First-principles data

Formula; Space group; System; Method; Remark; Result; lab value
Mg₂Zn₃O₅ (magnesium zinc oxide); R3m; -; DFT (LDA); -; average electron effective mass 0.24 mₑ; -
L10 MnAl; -; lattice parameters set to MnGa values; DFT (PBEsol); -; "N(E) within ~0.2 eV of EF 0.580 states/eV per atom; mean Fermi speed 4.740 10⁵ m/s; degree of spin polarisation around EF -36.28 %; largest local spin magnetic moment μ_spin 2.356 Bohr magnetons"; unstrained MnAl (τ, P4/mmm): ordered moment 1.94 μB (for Mn)
BaSnZr2O6; P4/mmm; -; DFT (PBEsol); -; ΔHf -2.89 eV/atom; -
antifluorite Cu₂Se; -; -; PET-OMat-S (machine-learned potential); -; "VRH shear modulus G 6.14 GPa; isotropic Young's modulus in the Voigt–Reuss–Hill (VRH) scheme 17.97 GPa; second-order elastic constant C11 86.86 GPa; second-order elastic constant C12 80.11 GPa; second-order elastic constant C44 9.15 GPa; Poisson's ratio from the Hill-averaged bulk and shear moduli 0.464"; -
Hf3ZrN4; Cmmm; -; DFT (PBEsol); -; N(E) within ~0.2 eV of EF 0.296 states/eV per atom; -
CdCuB4H16; Cmm2; -; DFT (PBEsol); -; cell volume per atom 8.0 A^3/atom; -
MnPTe₃; -; ultrathin sheet; DFT (LDA); -; "N(E) within ~0.2 eV of EF 0.913 states/eV per atom; degree of spin polarisation around EF -55.31 %"; -
Co; Fm-3m; spins alternating (001) planes; PW91; -; "N(E) within ~0.4 eV of EF 2.301 states/eV per atom; largest local spin magnetic moment μ_spin 0.000 Bohr magnetons"; Co (cubic close-packed (fcc), nanocrystalline, Fm-3m): ordered moment 1.8 μB (film, 21.6 nm, for Co, 300 K, SQUID magnetometry)
Al₇PAs₆; R3; -; GFN1-xTB (tight binding); without LO-TO splitting; highest phonon wavenumber at q = 0 (without LO–TO splitting) 405 cm^-1; -
SnV4Ge5; Imm2; -; DFT (LDA); -; N(E) within ~0.2 eV of EF 0.761 states/eV per atom; -
BaHgF₄ (barium mercury fluoride); R-3m; at 4 GPa; DFT (PBE); -; calculated band gap Eg 2.59 eV; -
MgZnO₂ (magnesium zinc oxide); P3m1; -0.8% [11-20] uniaxial strain; rigid-ion Morse (force field); -; cell volume per atom 11.8 A^3/atom; -